First-principles data

[PBE+D3(BJ)] SnGe3Si2N8 (space group Pm, monoclinic): calculated direct gap E_g,dir = 2.088 eV
[rev-vdW-DF2] PtZnO3 (space group Cmcm, orthorhombic), P = 4 GPa: calculated direct gap E_g,dir = 1.433 eV
[revTPSS] SnMo6As (space group Pm-3, cubic): DOS within ~0.2 eV of E_F = 0.590 states/eV per atom
[DFT-r2SCAN] niobium pentoxide (space group Pbam, orthorhombic): ΔE_f = -2.8 eV atom⁻¹ [expt.: Nb2O5 (phase not stated): formation enthalpy = -1901.6 kJ/mol, or -2.8155 eV/atom (298 K)]
[PET-OMat-S (machine-learned potential)] GeSi2N4 (space group P2_1/m, monoclinic), +1% (001) biaxial strain: cell volume per atom = 11 Å^3/atom
[DFT (LDA)] BaCO3 (space group P63/mmc): total energy with respect to the Pnma structure = 80.40 meV/atom
[DFT-r2SCAN] La2NAs (space group P3m1): harmonic mean of the directional hole effective masses = 0.852 m0
[DFT-PBEsol] cubic perovskite cesium cadmium chloride, +3% (001) biaxial strain: energy difference ΔE with respect to the unstrained lattice = 9.926 meV/atom, average in-plane normal stress (+ tensile, − compressive) = 1.797 GPa
[DFT-HSE06] monoclinic zirconia: calculated bandgap = 5.2 eV [expt.: band gap = 5.5 eV]
[DFT-r2SCAN] zinc tin nitride (space group P-6m2, hexagonal): electronic density of states at the Fermi level N(E_F) = 0.274 states/eV per atom
[DFT-PBE] LiAgClBr (space group P3m1, trigonal): frequency of the lowest Γ-point optical mode (negative values denote imaginary frequencies) = 38.72 cm⁻¹
[rev-vdW-DF2] AlGa2B3N6 (space group R3, rhombohedral), P = 1.5 GPa: harmonic mean of the directional hole effective masses = 1.130 m0
[PET-OMat-S+D3(BJ) (machine-learned potential)] Zr3GeO8 (space group I-42m), +2.4% biaxial strain in the (001) plane: cell volume per atom = 11 Å^3/atom [expt.: unstrained Zr3GeO8 (I-42m): volume = 10.91 Å³/atom (diffraction)]
[PBEsol0] TiSO5 (space group Pnma, orthorhombic), P = 6 GPa: calculated bandgap = 4.5 eV
[MACE-MPA-0 (machine-learned potential)] Zn2MgO3 (space group P6_3mc, hexagonal): bulk modulus B = 128 GPa
[DFT-PBEsol] L21 Fe2MnSi: frequency of the lowest Γ-point optical mode (negative values denote imaginary frequencies) = 252.2 cm⁻¹